WSnO5 (C2), uniaxially strained by +1% along [010] | r²SCAN | cell volume per atom 12.0 A^3/atom
Cu3CoMg4 (P4/mmm) | HSE (remark: without LO-TO splitting) | highest optical phonon frequency at Γ 282 cm^-1
Nb2PdS6 (C2/m) | mTASK | density of states N(E) averaged over approximately E_F ± 0.2 eV 0.084 states/eV per atom
PbCdAg2SSe3 (Amm2) | r²SCAN | cell volume per atom 28.0 A^3/atom
SnCdPb2S4 (P4mm), (001) plane strained biaxially by +1.5%, remaining dimensions unchanged | HSE | calculated electronic band gap 0.51 eV
VNbCo6 (P-6m2) | HISS | density of states N(E) averaged over approximately E_F ± 0.2 eV 0.355 states/eV per atom
ZrIr2Co (P4/mmm), -3.6% biaxial strain in the (100) plane, other dimensions held | r²SCAN | density of states N(E) averaged over approximately E_F ± 0.2 eV 0.723 states/eV per atom | mean magnitude of the group velocity on the Fermi surface 4.587 10⁵ m/s | strain energy 78.11 meV/atom | average in-plane normal stress (+ tensile, − compressive) -26.02 GPa
CsCl-type iron monoaluminide | r2SCAN+SOC | net magnetization 0.39 μB per atom
Zr3Hf3Ge2Si (P-62m) | HSE | density of states N(E) averaged over approximately E_F ± 0.2 eV 0.302 states/eV per atom
VHf2S2Se4 (P-3m1), uniaxially strained by -1.6% along [0001] | r2SCAN+D3(BJ) | unit-cell edge length a 3.621 Å | c 17.72 Å | volumetric mass density 6.501 g/cm3 | mean nearest-neighbor separation 2.557 Å | min. S–1NN distance 2.524 Å | d_max from S to its first coordination shell 2.524 Å
SiBr3 (hexabromodisilane) (R-3) | vdW-DF2 | incompressibility 12 GPa
Al3Zn2NiY3 (P-62m), uniaxially strained by -2% along [0001] | MACE-MPA-0 (machine-learned potential) | strain energy 1.763 meV/atom | tension-positive uniaxial stress -1.348 GPa
Hf2ZnO (Cmcm) | N12 (remark: doubtful: it includes the strain energy of another functional's geometry) | enthalpy of formation -1.25 eV per atom
C6H12N2S4 (P-1), P = 4 GPa | r2SCAN+D3(BJ) | m_e* 0.41 mₑ
AgCrP2S6 (silver chromium thiophosphate) (P2/c), uniaxial [001] strain of +2.4%, laterally clamped | r2SCAN+rVV10 (remark: not the ground state) | mean nearest-neighbor separation 2.127 Å | min. Cr–1NN distance 2.432 Å | d_max from Cr to its first coordination shell 2.470 Å
Al2Cu4Ni (R-3m), uniaxially strained by +1.6% along [11-20] | SevenNet-l3i5 (machine-learned potential) | cell volume per atom 12.7 A^3/atom
ordered GeS0.4Se0.8Te0.8 (P3m1) | r2SCAN+D3(BJ) | enthalpy of formation -0.06 eV per atom
Ti2Sb (Pnma) | r²SCAN | enthalpy of formation -0.53 eV per atom
CuBS2 (P21), +0.75% uniaxial strain along [001] | GGA-PBEsol | m_e* 0.76 mₑ
ordered Mg0.375Hg0.625S0.875Se0.125 (P3m1), in the unit cell of Cd3Hg5S7Se | HSE | calculated E_g^dir 0.475 eV
AlIr6Mg5 (Immm) | GGA-PBEsol | incompressibility 167 GPa
TaHfCSi (R3m) | TPSS (remark: doubtful: it includes the strain energy of another functional's geometry) | enthalpy of formation -0.60 eV per atom
Au5Ag3Ti4 (I4mm), I4mm atomic arrangement with 60% mixed pairs | TPSS (remark: doubtful: it includes the strain energy of another functional's geometry) | enthalpy of formation -0.20 eV per atom
Al4Fe2Mn (R-3m), P = 5 GPa | GGA-PBEsol (remark: doubtful) | volumetric change -3.391 %
SnZn3SeTe3 (R3m) | r²SCAN | cell volume per atom 24.2 A^3/atom
Rh5Fe (P4/mmm) | SevenNet-0 (machine-learned potential) | enthalpy of formation 0.04 eV per atom
COTe (R3m), P = 1 GPa | HSE06+D3 | calculated electronic band gap 3.55 eV
VScMg2O6 (R3) | DSH | calculated E_g^dir 5.005 eV
C6N12O16 (P21/c) | r2SCAN+D3(BJ)-ATM | cell volume per atom 11.8 A^3/atom [experimental value: volume = 12.14 Å³/atom (298 K, diffraction)]
PtFeMnTi (F-43m) | r²SCAN (remark: doubtful) | enthalpy of formation -0.50 eV per atom
Ni2Co2Fe3Mn3 (P4mm) | SOGGA (remark: doubtful) | net magnetization 0.85 μB per atom
Ag2Nb5 (I4/mmm) | PET-OMat-S (machine-learned potential) | isotropic shear modulus μ (Hill approximation) 25.44 GPa | VRH-averaged elastic modulus E 71.94 GPa | elastic tensor component C11 188.8 GPa | elastic tensor component C12 127.2 GPa | elastic tensor component C13 110.2 GPa | elastic tensor component C33 183.2 GPa